DFT results

With SevenNet-0 (machine-learned potential), we obtain for CaHgOS (space group P6_3mc, hexagonal) ((0001) biaxial strain, ε = +1.6%) a lowest optical phonon at the zone centre (negative if imaginary) of 26.24 cm⁻¹.
With DFT-PBE, we obtain for MgLi2SiO4 (space group P-3m1) a volume of 11.1 Å³ per atom. Experimentally, MgLi2SiO4 (P21/c) has a volume of 10.51 Å³/atom (diffraction).
With optB88-vdW, we obtain for γ-InSe (space group R3m) (+3% uniaxial strain along [0001]) a volume of 31.5 Å³ per atom.
Calculations on MgO (magnesia) (space group Fm-3m, cubic) with HSE06@PBE yield a calculated smallest direct gap of 6.516 eV. In the lab, it shows a band gap of 7.83 eV (rock salt).
With DFT-PBE, we obtain for Fe4CdB4Pb (space group Cmmm, orthorhombic) a longest distance from B to its first shell of neighbours of 1.785 Å.
Calculations on Sn3HfZr2O9 (space group Cmmm) with SevenNet-l3i5 (machine-learned potential) yield a volume of 14.6 Å³ per atom.
With DFT-PBE, we obtain for PtCu (space group P-6m2, hexagonal) a density of 15.28 g/cm³, a mean distance to the nearest neighbour of 2.685 Å, a lattice constant a of 2.733 Å, a lattice constant c of 4.346 Å and a shortest distance from Pt to another atom of 2.685 Å. Experimentally, PtCu (hongshiite, R-3m) has a density of 15.75 g/cm³.
Calculations on SrZnAsF (space group P4/nmm, tetragonal) with DFT-PBEsol yield a volume of 18.6 Å³ per atom.
With DFT (LDA), we obtain for FeAsS (space group P21/c) (-2% biaxial strain in the (100) plane) a lattice constant a of 5.652 Å, a lattice constant b of 5.449 Å, a lattice constant c of 5.541 Å, a density of 6.825 g/cm³, a mean distance to the nearest neighbour of 2.182 Å and a shortest distance from As to its first shell of neighbours of 2.295 Å. In experiments on FeAsS (P21/c), a = 5.761, b = 5.684, c = 5.767 Å (single crystal, 298 K, single-crystal X-ray diffraction, on the paper's own axes). In experiments on unstrained FeAsS (arsenopyrite, P21/c), the density is 6.07 g/cm³.
With DFT-PBEsol, we obtain for Ba8As4OH2 (space group I4/mmm) (remark: doubtful) a volume of 29.7 Å³ per atom.
Calculations on B2 YZn with DFT (r2SCAN) yield a volume of 22.6 Å³ per atom. In experiments on it, the volume is 22.56 Å³/atom (diffraction).
With DFT (LDA), we obtain for MgCl2 (space group Pnnm) a lowest optical phonon at the zone centre (negative if imaginary) of 74.82 cm⁻¹.
Calculations on a 2D form of Sb2Se2Te (biaxial strain ε∥ = +3%) with DFT-PBEsol (remark: doubtful) yield an electron affinity of 5.25 eV.
With DFT-PBE, we obtain for a sheet of Ca2SnSe6O (remark: doubtful) an electron affinity of 4.39 eV.
Calculations on ordered Ga0.75Al0.25N (space group P3m1, trigonal) ((0001) biaxial strain, ε = +2%) with DFT-PBEsol yield a strain normal to the (0001) plane of -1.005 %.
With DFT-PBE, we obtain for HfNbTi2Si4 (space group Pmmm, orthorhombic) a volume of 15.8 Å³ per atom.
Calculations on Zr6NiZn (space group Pm-3) with DFT-PBEsol yield a lattice constant a of 5.373 Å, a density of 7.187 g/cm³, a mean distance to the nearest neighbour of 2.736 Å, a shortest distance from Zn to its first shell of neighbours of 3.013 Å and a longest distance from Zn to its first shell of neighbours of 3.013 Å.
Calculations on BiTe (space group R-3m) with PBE+D3(BJ) yield a density of 8.732 g/cm³, a mean distance to the nearest neighbour of 3.204 Å, a lattice constant a of 4.810 Å, a lattice constant c of 9.585 Å and a shortest distance from Bi to another atom of 3.204 Å. In the lab, BiTe (tsumoite, P-3m1) shows a density of 8.23 g/cm³.
With DFT (r2SCAN), we obtain for BeHg3Zn2Se6 (space group Cm, monoclinic) a volume of 25.1 Å³ per atom.
With revTPSS, we obtain for ordered TiCoGe0.5Si0.5 (space group Pmn2_1, orthorhombic) a calculated band gap of 0.00 eV.
Calculations on PbZrSe3 (space group R3m, rhombohedral) with optB88-vdW yield a density of states within about 0.2 eV of the Fermi level of 0.178 states/eV per atom.
Calculations on ordered WS0.75Se1.25 (space group P3m1, trigonal) ((0001) biaxial strain, ε = +3%) with DFT-PBE yield a calculated band gap of 0.36 eV.
Calculations on NbSiC2 (space group P3m1, trigonal) with MACE-MPA-0 (machine-learned potential) yield a lowest optical phonon at the zone centre (negative if imaginary) of 121.0 cm⁻¹.
Calculations on Li2AgAlN2 (space group Pmn2_1, orthorhombic) (at 6 gigapascals) with PBE0@PBE yield a calculated smallest direct gap of 2.057 eV.